Calculated properties

Calculations on W2CoB2 in Immm with r2SCAN+rVV10 yield a formation energy from the elements of -0.44 eV per atom. Calculations on VGd$_3$O$_6$ in Cmc2$_1$ with DFT (r2SCAN) yield a D$_{calc}$ of 7.35 g/cc, a decomposition energy ΔE$_d$ (compound minus competing phases) of 67 meV/atom and a cohesive energy per atom of 6.80 eV per atom. With hybrid DFT (HSE06), we obtain for zinc-blende GaP in F$\bar{4}$3m an average volume per atom of 20.4 Å³ per atom. As measured, GaP (F-43m) has a volume of 20.24 Å³/atom (diffraction). With hybrid DFT (HSE06), we obtain for GaCu$_2$BSe$_4$ in I$\bar{4}$ a calculated minimum direct energy gap of 2.16 eV and a calculated band gap in the presence of spin-orbit coupling of 2.09 eV.